| formula | space group | case | theory | computed E_g [eV] | experiment |
|---|---|---|---|---|---|
| LiMgGaO3 | Imm2 | - | HSE06 | 5.32 | - |
| NbRh3 | Pm-3m | +1.5% biaxial strain in the (110) plane | HSE12 | 0.00 | - |
| MgZr2Au | P4mm | on the lattice of MgZr2Rh | HSE12s | 0.00 | - |
| Sr₂Pd | I4/mmm | - | HSE06 | 0.00 | - |
| RaSnF₆ | R3̄ | pressurized to 12 GPa | r2SCAN | 6.47 | - |
| Cr₂NiPtN | P4/mmm | - | BEEF-vdW | 0.00 | - |
| YGaSi₂O₇ | C2 | - | HSE06 | 6.11 | - |
| BaSnN₂ | I4̄2d | - | HSE06 | 2.59 | - |
| TaTiRu₃Co₃ | P4mm | - | HSE06 | 0.00 | - |
| SnPbSi2CGe3 | Cm | - | HSE06 | 0.00 | - |
| Al₃B₂P₄Sb | R3m | - | HSE06 | 0.00 | - |
| NiCuS₂ | P4̄m2 | - | rVV10 | 0.00 | - |
| NbWAlCu | Pmm2 | - | PBEsol | 0.00 | - |
| rock-salt CsF | - | +2.25% (001) biaxial strain | HSE06@PBE | 7.20 | unstrained CsF (Fm-3m): band gap 9.9 eV |
| Ti₃MgC | Pm3̄m | - | HSE06 | 0.00 | - |
| Rb₄SSe | P4/mmm | -1% (001) biaxial strain | PBEsol | 1.90 | - |